First-principles data

[r²SCAN] B2 MnAu in Pm-3m, -1.5% biaxial strain in the (111) plane: mean density of states in a window of roughly ±0.4 eV centred on EF = 0.431 states/eV per atom, max. atomic spin moment ms = 4.159 Bohr magnetons; vs measured: unstrained MnAu (phase not stated): ordered moment 4.6 μB (for Mn, neutron diffraction)
[GGA-PBEsol] WReSSe₃, 2D slab, both in-plane lattice constants changed by -1.5% (remark: doubtful): work function = 4.08 eV
[PBE+D3] Ge₂SiN₄ in Cc, (001)-plane biaxial strain: -1%: calculated bandgap = 2.67 eV
[GGA-PBEsol] magnesium orthosilicate in P3̄m1, +2% uniaxial deformation along [0001]: min. optical phonon freq. at Γ (imag. as negative) = 139.9 cm-1
[MACE-MPA-0 (machine-learned potential)] Mg₃CdZn₂O₆ in Cm: Hill-averaged shear modulus GH = 36.38 GPa, VRH-averaged elastic modulus E = 98.29 GPa
[GGA-PBE] wurtzite AlN in P63mc: average high-frequency dielectric constant = 4.522; vs measured: electronic permittivity 4.6
[r2SCAN+rVV10] In₃Ga₄AlP₈ in Pm: electron effective mass m* = 0.17 mₑ
[GGA-PBEsol] Yb₂RbTlS₂Se₂ in R3m, (0001)-plane biaxial strain: -3.6% (remark: doubtful): mean density of states in a window of roughly ±0.2 eV centred on EF = 1.487 states/eV per atom, energy difference ΔE with respect to the unstrained lattice = 14.89 meV per atom
[GGA-PBE] BaZn₄Si₃ in P4/mmm: atomic volume = 19.3 Å³/atom
[HSE03] MgZnBi4O12 in Pm, -1.6% biaxial strain in the (001) plane: calculated Eg^dir = 0.750 eV
[GGA-PBEsol] LaMg₂Al₃ in P6/mmm, fixed LaPd₂Al₃ cell: mean density of states in a window of roughly ±0.2 eV centred on EF = 0.417 states/eV per atom, Hill-averaged shear modulus GH = 67.77 GPa, VRH-averaged elastic modulus E = 169.0 GPa, second-order elastic constant C11 = 182.5 GPa, second-order elastic constant C12 = 61.53 GPa, second-order elastic constant C13 = 74.02 GPa
[HSE06@PBE] 2H-LiNbS₂, at 8 GPa: calculated bandgap = 1.09 eV
[PET-OMAD-S (machine-learned potential)] Pb7SSe3Te3 in Cm: min. optical phonon freq. at Γ (imag. as negative) = -57.53 cm-1
[optB88-vdW] VSeTe in P3̄m1, fixed MoSeTe cell: total DOS at the Fermi energy = 0.186 states/eV per atom, spin polarization P close to the Fermi level = -59.52 %, max. atomic spin moment ms = 0.940 Bohr magnetons
[GGA-PBE] Heusler ZrCu₂Al: mass density = 6.666 g/cm^3, ⟨dNN⟩ = 2.707 Å, unit cell dimension a = 6.252 Å, mean distance between the aluminum site and the 8 closest atoms = 2.707 Å; vs measured: a = 6.216 Å
[GGA-PBEsol] MoAg in Cmmm, (001)-plane biaxial strain: +1.6%: mean density of states in a window of roughly ±0.2 eV centred on EF = 0.685 states/eV per atom, ⟨vF⟩ = 5.780 10⁵ m/s, energy difference ΔE with respect to the unstrained lattice = 9.743 meV per atom, mean in-plane stress (negative in compression) = 5.935 GPa
[WC] ScAgO₃ in Pm3̄m: formation energy from the elements = -0.86 eV atom⁻¹
[GGA-PBEsol] cesium manganese iodide in P6₃/mmc: max. atomic spin moment ms = 4.318 Bohr magnetons; vs measured: ordered moment 3.7 μB (powder, for Mn, neutron diffraction)
[PET-OMAD-S (machine-learned potential)] 2H-aluminium phosphide, -1% uniaxial deformation along [11̄00]: energy difference ΔE with respect to the unstrained lattice = 0.695 meV per atom, uniaxial tensile stress (negative in compression) = -1.109 GPa
[rSCAN] PbSn in P2/c (remark: doubtful: it includes the strain energy of another functional's geometry): formation energy from the elements = 0.12 eV atom⁻¹
[PBE+D3(BJ)] In₂Ga₂N₃As in P3m1: formation energy from the elements = -0.03 eV atom⁻¹
[GGA-PBEsol] CoPdNi in P3̄m1: magnetic moment per atom = 0.89 μB/atom
[SevenNet-0 (machine-learned potential)] HfNbIr₂O₈ in C2/m, +2% uniaxial deformation along [001]: atomic volume = 11.9 Å³/atom
[GGA-PBEsol] CdMg3S3Te in P3m1: bulk modulus K = 51 GPa
[HSE06@PBE] Ru₂Ge₃ in P4̄c2, (001)-plane biaxial strain: -0.75%: calculated bandgap = 0.89 eV; vs measured: unstrained Ru2Ge3 (tetragonal high-temperature phase, P-4c2): band gap 0.34 eV (high-temperature phase, gap derived from resistivity, resistivity vs temperature)
[GW (G0W0 from PBE)] InScO₃ in P3m1: calculated bandgap = 3.37 eV
[PBE+D3(BJ)] TaReS2Te2 in P3m1, -1.5% biaxial strain in the (0001) plane: calculated bandgap = 0.00 eV
[GGA-PBEsol] ordered Ge₀.₅Si₀.₅O₂ in C2, (001)-plane biaxial strain: +0.8%: energy difference ΔE with respect to the unstrained lattice = 0.227 meV per atom, mean in-plane stress (negative in compression) = 0.520 GPa
[r²SCAN] ordered Hf₀.₇₅Zr₀.₂₅O₂ in Pmm2, at 6 GPa: atomic volume = 10.8 Å³/atom
[DFT-LDA] YGePI2 in P-6m2, at 6 GPa: atomic volume = 30.8 Å³/atom
[MACE-MPA-0 (machine-learned potential)] MgCdAs₂O₇ in C2 (remark: without LO-TO splitting): ω_max(Γ) = 866 cm-1
[PET-OMat-S (machine-learned potential)] RbKLu2S4 in C2/m: Hill-averaged shear modulus GH = 28.69 GPa, VRH-averaged elastic modulus E = 70.89 GPa